CoNi6Cu (space group P4/mmm), +1.6% uniaxial strain along [001], other dimensions held
functional: PBE
mean density of states in a window of roughly ±0.2 eV centred on E_F: 1.167 states/eV per atom
spin polarization ratio near the Fermi energy: -71.09 %
largest single-site spin moment (m_max): 1.788 μB

RuCuAl4 (space group Cmmm)
functional: optB88-vdW
mean density of states in a window of roughly ±0.2 eV centred on E_F: 0.361 states/eV per atom

Hf2W2N5 (space group C2/m), (001) biaxial strain, ε = +4.5%
functional: optB88-vdW
mean density of states in a window of roughly ±0.2 eV centred on E_F: 0.253 states/eV per atom

B2 RhAl (space group Pm-3m), at 2.5 GPa
functional: LDA
mean density of states in a window of roughly ±0.2 eV centred on E_F: 0.253 states/eV per atom
mean magnitude of the group velocity on the Fermi surface: 5.936 10⁵ m/s

PdPtAsI, atomically thin sheet, biaxial in-plane strain ε = -1%
functional: PBE
mean density of states in a window of roughly ±0.2 eV centred on E_F: 0.428 states/eV per atom

ordered Mg0.5Zn0.5Cu3 (space group P4/mmm), (110) biaxial strain, ε = +0.8%
functional: PBEsol+D3
mean density of states in a window of roughly ±0.2 eV centred on E_F: 0.298 states/eV per atom

Sn (space group P63/mmc)
functional: r2SCAN
mean density of states in a window of roughly ±0.2 eV centred on E_F: 0.026 states/eV per atom
isotropic shear modulus μ (Hill approximation): 25.55 GPa
VRH Young's modulus: 64.06 GPa
elastic modulus C11: 80.25 GPa
elastic modulus C12: 28.25 GPa
elastic modulus C13: 20.84 GPa
expt.: Sn (tetragonal (white tin), I41/amd): Young's modulus 53 GPa; Sn (β, I41/amd): shear modulus 18.4 GPa (293 K)

Ta2S5 (space group Cmmm), pressure: 4.5 GPa
functional: r2SCAN
mean density of states in a window of roughly ±0.2 eV centred on E_F: 0.464 states/eV per atom

GeHfCSn (space group R3m)
functional: LDA
mean density of states in a window of roughly ±0.2 eV centred on E_F: 0.377 states/eV per atom
mean magnitude of the group velocity on the Fermi surface: 7.363 10⁵ m/s

NbIr (space group P4/mmm)
functional: LDA
mean density of states in a window of roughly ±0.2 eV centred on E_F: 0.827 states/eV per atom
mean magnitude of the group velocity on the Fermi surface: 6.121 10⁵ m/s

PdNi (space group P-6m2)
functional: PBE
mean density of states in a window of roughly ±0.2 eV centred on E_F: 2.019 states/eV per atom
mean magnitude of the group velocity on the Fermi surface: 1.964 10⁵ m/s
spin polarization ratio near the Fermi energy: -83.48 %
largest single-site spin moment (m_max): 0.891 μB

nickel
functional: rSCAN
mean density of states in a window of roughly ±0.2 eV centred on E_F: 1.293 states/eV per atom
mean magnitude of the group velocity on the Fermi surface: 3.411 10⁵ m/s
spin polarization ratio near the Fermi energy: -77.57 %
largest single-site spin moment (m_max): 0.724 μB
expt.: ordered moment 0.6 μB (for Ni, reduced to saturation at 0 K)

PdNi3Ge4 (space group Pm), uniaxial [100] strain of -3%, laterally clamped
functional: PBE
mean density of states in a window of roughly ±0.2 eV centred on E_F: 0.322 states/eV per atom

palladium, uniaxial [111] strain of +1%, laterally clamped
functional: r2SCAN
mean density of states in a window of roughly ±0.2 eV centred on E_F: 2.095 states/eV per atom
mean magnitude of the group velocity on the Fermi surface: 2.848 10⁵ m/s
elastic strain energy: 1.204 meV/atom
uniaxial tensile stress (negative in compression): 2.562 GPa

ordered Hf0.5Zr0.5Cl3 (space group P312), pressure: 6 GPa
functional: r2SCAN+rVV10
mean density of states in a window of roughly ±0.2 eV centred on E_F: 0.667 states/eV per atom

Cu2HgSnO4 (space group I-42m)
functional: PBEsol
mean density of states in a window of roughly ±0.2 eV centred on E_F: 0.524 states/eV per atom
spin polarization ratio near the Fermi energy: -46.43 %
largest single-site spin moment (m_max): 0.144 μB

Ba2PbSnO6 (space group P4/mmm), +0.5% uniaxial strain along [110]
functional: r2SCAN+D3(BJ)
remark: doubtful: the average over energy may be far from the value at the Fermi level itself, and can even change the other way
mean density of states in a window of roughly ±0.2 eV centred on E_F: 0.187 states/eV per atom

bismuth (space group P4/nmm)
functional: PBEsol
mean density of states in a window of roughly ±0.2 eV centred on E_F: 0.563 states/eV per atom
energy relative to the C2/m phase: 9.35 meV/atom

C11b niobium disilicide (space group I4/mmm)
functional: LDA
mean density of states in a window of roughly ±0.2 eV centred on E_F: 0.319 states/eV per atom
mean magnitude of the group velocity on the Fermi surface: 6.634 10⁵ m/s

zinc silicon nitride (space group P-6m2), pressure: 6 GPa
functional: r2SCAN+rVV10
mean density of states in a window of roughly ±0.2 eV centred on E_F: 0.244 states/eV per atom
mean magnitude of the group velocity on the Fermi surface: 5.365 10⁵ m/s

CrPI (space group P-6m2), on the lattice of MoPI
functional: rev-vdW-DF2
mean density of states in a window of roughly ±0.2 eV centred on E_F: 0.637 states/eV per atom
spin polarization ratio near the Fermi energy: 58.41 %
largest single-site spin moment (m_max): 3.582 μB

La2MnFeO6 (space group R-3), -1% uniaxial strain along [0001]
functional: PBEsol
remark: not the ground state
mean density of states in a window of roughly ±0.2 eV centred on E_F: 0.330 states/eV per atom
spin polarization ratio near the Fermi energy: -99.77 %
largest single-site spin moment (m_max): 3.571 μB
elastic strain energy: 0.889 meV/atom
uniaxial tensile stress (negative in compression): -2.221 GPa

Lu6ZnInC2 (space group P4/mmm)
functional: PBE
mean density of states in a window of roughly ±0.2 eV centred on E_F: 0.672 states/eV per atom

ordered WGe0.5Si1.5 (space group Amm2)
functional: AM05
remark: doubtful: the k-mesh, or the interpolation on it, may be too coarse
mean density of states in a window of roughly ±0.2 eV centred on E_F: 0.127 states/eV per atom